1. B1 Li2 Pt3 (#212): LDA lattice parameter a 6.702 angstrom; vs measured: a = 6.755 Å (filled β-Mn type)
2. Au1 Ga2 (#225): PBE+D3 lattice parameter a 6.117 angstrom; vs measured: a = 6.06 Å (C1 (fluorite or antifluorite type))
3. Eu3S4 (I-43d): LAK lattice parameter a 8.708 angstrom; vs measured: a = 8.537 Å (Th3P4 type)
4. Cs2 Hg3 I8 (#8): HSE06 (remark: it relaxed far from the starting structure) lattice parameter a 7.628 angstrom, length of lattice vector b 22.612 angstrom, interaxial angle β 109.03 degrees
5. ReSi (P213): PBE lattice parameter a 4.797 angstrom; vs measured: a = 4.775 Å (FeSi type)
6. Na2 O7 Ti3 (#11): HSE06+D3 lattice parameter a 8.423 angstrom, length of lattice vector b 3.755 angstrom, c-axis length 9.020 angstrom, interaxial angle β 101.78 degrees
7. alpha-Ta$_5$Si$_3$: PBE+D3 lattice parameter a 6.496 angstrom, c-axis length 11.807 angstrom; vs measured: a = 6.516, c = 11.873 Å (experimental value quoted from Jiang and Junru 1988)
8. NaYTe4O10 (P42/nbc): PBE lattice parameter a 9.121 angstrom, c-axis length 13.632 angstrom; vs measured: a = 8.934, c = 13.485 Å (298 K, diffraction)
9. Cd1 Mo1 O6 Te1 (#113): rVV10 lattice parameter a 5.346 angstrom, c-axis length 9.104 angstrom; vs measured: a = 5.284 Å (tetragonal)
10. Al3 Li1 N4 Sr1 (#2): HSE06 lattice parameter a 5.827 angstrom, length of lattice vector b 7.462 angstrom, c-axis length 9.898 angstrom
11. K4Nb2S11 (Pca21): RPBE lattice parameter a 13.976 angstrom, length of lattice vector b 7.824 angstrom, c-axis length 19.119 angstrom; vs measured: a = 13.107, b = 7.471, c = 17.966 Å (293 K, diffraction, on the paper's own axes)
12. HfAu2 (I4/mmm): BLYP lattice parameter a 3.663 angstrom, c-axis length 8.865 angstrom; vs measured: a = 3.527, c = 8.663 Å (MoSi2 type)
13. perovskite KCoF3 (Pm-3m): revPBE lattice parameter a 4.181 angstrom; vs measured: a = 4.08 Å (perovskite, cubic perovskite cell)
14. B1 Li2 Pd3 (#212): PBEsol lattice parameter a 6.730 angstrom; vs measured: a = 6.753 Å
15. Th3N4 (R-3m): B3LYP lattice parameter a 3.887 angstrom, c-axis length 28.026 angstrom; vs measured: a = 3.871, c = 27.385 Å (Al4C3 type, 298 K, X-ray powder diffraction)
16. F3 Sc1 (#221): r2SCAN0 lattice parameter a 4.016 angstrom; vs measured: a = 4.011 Å (cubic ReO3-type, synchrotron X-ray powder diffraction)
17. alpha-V$_2$O$_5$ (#59): PBEsol lattice parameter a 3.538 angstrom, length of lattice vector b 11.511 angstrom, c-axis length 4.369 angstrom; vs measured: a = 11.493, b = 3.562, c = 4.369 Å (powder X-ray diffraction, on the paper's own axes)
18. B19 MoPt: RPBE lattice parameter a 4.521 angstrom, length of lattice vector b 2.762 angstrom, c-axis length 4.994 angstrom; vs measured: a = 4.475, b = 2.729, c = 4.914 Å (on the paper's own axes)
19. CdCl2-type NiI2 (R-3m): PBEsol lattice parameter a 3.877 angstrom, c-axis length 18.827 angstrom; vs measured: a = 3.934, c = 19.809 Å (single crystal, single-crystal X-ray diffraction)
20. topaz-OH (Al$_2$SiO$_4$(OH)$_2$) (#62): LDA lattice parameter a 8.902 angstrom, length of lattice vector b 8.454 angstrom, c-axis length 4.610 angstrom
21. berthierite (FeSb$_2$S$_4$) (#62): PBE0 lattice parameter a 11.657 angstrom, length of lattice vector b 3.765 angstrom, c-axis length 14.663 angstrom; vs measured: a = 11.401, b = 3.758, c = 14.148 Å (diffraction, on the paper's own axes)
22. PdIn (Pm-3m): r2SCAN+D4 lattice parameter a 3.257 angstrom; vs measured: a = 3.246 Å (CsCl type)
23. CaZn2N2 (P-3m1): optB88-vdW lattice parameter a 3.459 angstrom, c-axis length 6.012 angstrom; vs measured: a = 3.464, c = 6.01 Å (powder X-ray diffraction)
24. lacunar spinel GaMo$_4$S$_8$ (#216): MS2 lattice parameter a 9.769 angstrom; vs measured: a = 9.73 Å (single crystal, X-ray diffraction)